Simulation summary

According to HSE06+D3(BJ), KBe₂BO₃F₂ (space group R3̄c) (+2.4% uniaxial strain along [0001]) has a calculated smallest direct gap of 7.899 eV. In experiments on unstrained KBe2BO3F2 (R32), the optical gap is 9.7 eV (7 K, lowest).
According to HSE06@PBE, Ge2Sb2Se2Te3 (space group Cm) has a calculated smallest direct gap of 0.504 eV.
According to GW (G0W0 from PBEsol), rock-salt LiH (-1% uniaxial strain along [111]) has a calculated smallest direct gap of 4.714 eV.
At the HSE level, rutile HfO2 (space group P42/mnm) shows a calculated smallest direct gap of 5.614 eV. In experiments on HfO2 (phase not stated), the smallest direct gap is 5.9 eV.
At the HSE06@PBE level, HfGe₃Si₂N₈ (space group C2) shows a calculated smallest direct gap of 3.228 eV.
According to r²SCAN, Ga₂AlN₃ (space group Imm2) (+2% uniaxial strain along [010], other dimensions held) has a calculated smallest direct gap of 2.752 eV. In the lab, Ga2AlN3 (alloy, P63mc) shows a band gap of 4.09 eV (film, photoluminescence peak).
At the B3LYP level, SnSe₂O₆ (space group Pa3̄) shows a calculated smallest direct gap of 4.623 eV.
According to PBE0@PBE, GaBN₂ (space group Pmm2) (at 4.5 GPa) has a calculated smallest direct gap of 4.635 eV.
According to DFT-LDA, ScGe₂SbSe₅ (space group P3m1) (-1.5% biaxial strain in the (0001) plane) has a calculated smallest direct gap of 0.675 eV.
At the HSE06@PBE level, GaAlAsSb (space group P3m1) shows a calculated smallest direct gap of 0.886 eV.
At the PBE+D3 level, MgZnSn₂O₆ (space group R3) (+3.6% biaxial strain in the (0001) plane, other dimensions held) shows a calculated smallest direct gap of 1.334 eV.
At the HSEsol level, orthorhombic LaScO₃ (space group Pnma) (-1% biaxial strain in the (001) plane) shows a calculated smallest direct gap of 5.795 eV. When unstrained LaScO3 (Pnma) is measured, the band gap is 6.0 eV (onset of optical conductivity).
According to DFT-LDA, GaAlBN3 (space group P3m1) has a calculated smallest direct gap of 3.243 eV.
According to PBEsol0, ferroelectric orthorhombic ZrO₂ has a calculated smallest direct gap of 6.382 eV. In experiments on ZrO2 (monoclinic, P21/c), the smallest direct gap is 5.3 eV (electron energy loss spectroscopy).
According to GW (G0W0 from PBE), Ti2SiGeO8 (space group Imm2) has a calculated smallest direct gap of 3.138 eV.
At the HSE level, GeSb₂Se₂Te₂ (space group Pmm2) (remark: doubtful: the step to a band edge, which was taken from another method's bands, may not hold here) shows a calculated smallest direct gap of 0.314 eV.
According to HSE06@PBE, lithium formate monohydrate (LiCH₃O₃) (at 1 GPa) has a calculated smallest direct gap of 7.305 eV.
At the r²SCAN level, ZrSn₂PtS₈ (space group C2/m) shows a calculated smallest direct gap of 1.078 eV.
At the PBE+D3(BJ) level, Mg₂CaHgO₄ (space group R3m) (at 5 GPa) shows a calculated smallest direct gap of 1.540 eV.
According to PBE0@PBE, GaB₂P₃ (space group I4̄m2) has a calculated smallest direct gap of 1.902 eV.
According to GGA-PBEsol, GaScO₃ (space group R32) has a calculated smallest direct gap of 3.893 eV.
At the HSE06@PBE level, SnNCl (space group P3m1) (-2% uniaxial strain along [1-100]) shows a calculated smallest direct gap of 1.977 eV.
At the GW (G0W0 from PBE) level, ScAl3N4 (space group Pm-3m) (+2% uniaxial strain along [110]) shows a calculated smallest direct gap of 3.396 eV.
According to GW (G0W0 from LDA), zinc-blende ZnTe (+3.6% biaxial strain in the (001) plane) has a calculated smallest direct gap of 1.369 eV. As measured, unstrained ZnTe (sphalerite, F-43m) has a band gap of 2.2 eV.
At the LAK level, SiO₂ (space group I4₁/amd) shows a calculated smallest direct gap of 7.741 eV. Experiment gives SiO2 (P42/mnm) an optical gap of 8.75 eV (single crystal, 290 K, optical absorption threshold).
According to DFT-LDA, Cd₂HgCl₆ (space group Immm) has a calculated smallest direct gap of 1.564 eV.
At the PBE+U level, V₂MnCoAs₂ (space group R3m) (-4.5% biaxial strain in the (11-20) plane, other dimensions held) shows a calculated smallest direct gap of 0.611 eV.
According to PBE+D3(BJ), LiSbTe₂ (space group P3̄m1) has a calculated smallest direct gap of 0.788 eV.
At the GW (G0W0 from PBE) level, InGaAl₂N₄ (space group P3m1) shows a calculated smallest direct gap of 1.995 eV.
At the HSE level, ordered Cs₀.₅Rb₀.₅Br₄ (space group Pc) (on the lattice of CsRbI8) shows a calculated smallest direct gap of 3.225 eV.
At the HSE06@PBE level, HfSn₃O₆ (space group P4/mmm) (at 2 GPa) shows a calculated smallest direct gap of 2.824 eV.
According to PBE0, Ge₂CO₂ (space group I4̄m2) has a calculated smallest direct gap of 3.546 eV.